Calculated properties

According to DFT (r2SCAN), ordered Hf0.5Zr0.5Mn2 (space group #186) has a largest site-resolved magnetic moment of 3.30 Bohr magnetons, a volume magnetization μ0M of 0.00 T, a Fermi-level spin polarization magnitude of 0.00 % and an energy gain of the FM state over the most stable alternative spin configuration of -173 meV per magnetic atom.
At the DFT (r2SCAN) level, Fe5B2 (space group #15) shows a largest site-resolved magnetic moment of 2.55 Bohr magnetons, a volume magnetization μ0M of 1.98 T, a Fermi-level spin polarization magnitude of 30 % and an energy gain of the FM state over the most stable alternative spin configuration of 157 meV per magnetic atom.
According to DFT (r2SCAN), CuCrTeO6 (space group #102) has a largest site-resolved magnetic moment of 2.14 Bohr magnetons, a volume magnetization μ0M of 0.13 T and an energy gain of the FM state over the most stable alternative spin configuration of -91 meV per magnetic atom.
At the DFT (r2SCAN) level, Ti3V2Mn3 (space group #71) shows a largest site-resolved magnetic moment of 1.74 Bohr magnetons, a volume magnetization μ0M of 0.00 T and a Fermi-level spin polarization magnitude of 0.00 %.
According to r2SCAN+U+rVV10, MgFeCrO4 (space group #74) has a largest site-resolved magnetic moment of 4.00 Bohr magnetons, a volume magnetization μ0M of 0.32 T and an energy gain of the FM state over the most stable alternative spin configuration of -39 meV per magnetic atom.
At the DFT (r2SCAN) level, orthorhombic perovskite NaOsO3 shows a largest site-resolved magnetic moment of 1.06 Bohr magnetons, a volume magnetization μ0M of 0.00 T and an energy gain of the FM state over the most stable alternative spin configuration of -210 meV per magnetic atom. As measured, it has an ordered moment of 1 μB (perovskite, for Os).
At the DFT (r2SCAN) level, Li2FeTiO4 (space group Cm) shows a largest site-resolved magnetic moment of 3.43 Bohr magnetons, a volume magnetization μ0M of 0.00 T and an energy gain of the FM state over the most stable alternative spin configuration of -122 meV per magnetic atom.
According to DFT (r2SCAN), TiSe (space group Pnma) has a largest site-resolved magnetic moment of 0.46 Bohr magnetons, a volume magnetization μ0M of 0.00 T, a Fermi-level spin polarization magnitude of 0.00 % and an energy gain of the FM state over the most stable alternative spin configuration of -9 meV per magnetic atom.
According to hybrid DFT (HSE06), CaRuO4 (space group #2) has a largest site-resolved magnetic moment of 0.83 Bohr magnetons, a volume magnetization μ0M of 0.00 T and an energy gain of the FM state over the most stable alternative spin configuration of -12 meV per magnetic atom.
At the DFT (r2SCAN) level, Hf4Co2In4Sn (space group #10) shows a largest site-resolved magnetic moment of 1.05 Bohr magnetons, a volume magnetization μ0M of 0.00 T, a Fermi-level spin polarization magnitude of 0.00 % and an energy gain of the FM state over the most stable alternative spin configuration of -35 meV per magnetic atom.
At the r2SCAN+U level, AgCoF6 (space group #2) shows a largest site-resolved magnetic moment of 0.90 Bohr magnetons and a volume magnetization μ0M of 0.24 T.
According to r2SCAN+U, Fe5(PO4)4 (space group P-1) (remark: the magnetic order is undecided) has a largest site-resolved magnetic moment of 3.93 Bohr magnetons, a volume magnetization μ0M of 0.16 T and an energy gain of the FM state over the most stable alternative spin configuration of -22 meV per magnetic atom.